Na$_2$LaYO$_4$ (C2/m, monoclinic), uniaxially strained by -1% along [100]
functional: LDA (VWN)
calculated band gap: 3.85 eV

HfZrO4 (P-4m2), -1.6% biaxial strain in the (001) plane
functional: GW (G₀W₀@LDA)
calculated band gap: 6.19 eV

cobaltous chromate (Pnma, orthorhombic), [001], [100] shear strain component = +4.5%
functional: GGA-PBEsol
net magnetic moment: 0.13 μB per atom

CdMgAuSn (F$\bar{4}$3m, cubic)
functional: revPBE
volume: 22.5 Å³ per atom

zincblende copper monochloride (F$\bar{4}$3m, cubic)
functional: GGA-PBE
hole mass (harmonic mean over directions): 0.810 m_e
observed: hole mass 2 m_e (experimental value from a literature table)

MgAg$_2$GeTe$_4$ (I$\bar{4}$, tetragonal), -0.8% isotropic strain within the (001) plane
functional: HSE06@PBE
remark: doubtful: the step to a band edge, which was taken from another method's bands, may not hold here
calculated smallest direct gap: 1.018 eV

Hf$_2$ZrSe$_6$ (P$\bar{3}$m1, trigonal), -0.8% isotropic strain within the (0001) plane
functional: rev-vdW-DF2
energy relative to the unstrained cell: 1.421 meV/atom
mean in-plane stress, positive in tension: -1.142 GPa

W$_3$Ge$_2$Si$_4$ (Fmm2, orthorhombic), biaxially strained by +1.6% in the (010) plane, cell otherwise fixed
functional: TPSS
remark: doubtful
density of states within about 0.2 eV of the Fermi level: 0.139 states/eV per atom

Ga4TeSeS2, sheet, +2% biaxial strain in its plane
functional: r2SCAN+D3(BJ)
calculated smallest direct gap: 1.827 eV

rock-salt VC (Fm-3m), -0.8% biaxial strain in the (001) plane
functional: PET-MAD-S 1.6 (machine-learned potential)
remark: without LO-TO splitting
highest zone-center phonon frequency: 538 cm⁻¹

Cd4SeSTe2 (Pm), +1.2% biaxial strain in the (001) plane
functional: r²SCAN
calculated band gap: 0.46 eV

Ga5AlP3As3 (Pm)
functional: PBE0@PBE
calculated smallest direct gap: 2.427 eV

CaPbHf2O6 (P4/mmm)
functional: r²SCAN
remark: doubtful: it includes the strain energy of another functional's geometry
formation energy: -3.21 eV per atom

CrMnSe2 (P-3m1), at 2.5 GPa
functional: GGA-PBE
remark: not the ground state
lattice constant a: 3.757 Å
lattice constant c: 5.821 Å
density: 6.183 g/cm³
mean distance to the nearest neighbour: 2.598 Å
shortest distance from Cr to its first shell of neighbours: 2.583 Å
longest distance from Cr to its first shell of neighbours: 2.910 Å

chalcopyrite silver selenogallate, biaxially strained by -3.6% in the (001) plane, cell otherwise fixed
functional: CHGNet 0.3.0 (machine-learned potential)
lowest optical phonon at the zone centre (negative if imaginary): -45.88 cm⁻¹

TiVO$_4$ (P$\bar{4}$2$_1$m, tetragonal), uniaxial strain ∥ [001]: -3%, transverse dimensions constant
functional: WC
net magnetic moment: 0.16 μB per atom